DFT-HSE06 predicts that CsKH₂I₄ (I422) (at 0.5 GPa) has a change in volume of -5.444 %. DFT-r2SCAN predicts that rock-salt CdS (Fm-3m) (+1% uniaxial strain along [111]) has a volume of 20 Å³ per atom. In the lab, unstrained CdS (F-43m) shows a volume of 24.81 Å³/atom (diffraction). DFT (LDA) gives KMnTe₂ (I-4m2) a volume of 29 Å³ per atom. r2SCAN+rVV10 gives Ru₂Co (C2/c) a volume of 13 Å³ per atom. MACE-MPA-0 (machine-learned potential) gives ZrTeH2 (R3m) an energy of formation of -0.6 eV per atom. DFT-HSE06 gives InAlSe₂ (C2/c) an energy of formation of -0.8 eV per atom. DFT-PBEsol predicts that Li₂PdSb (F-43m) has a bulk modulus of 76 GPa. optB86b-vdW gives MgP (P-6m2) a volume of 19 Å³ per atom.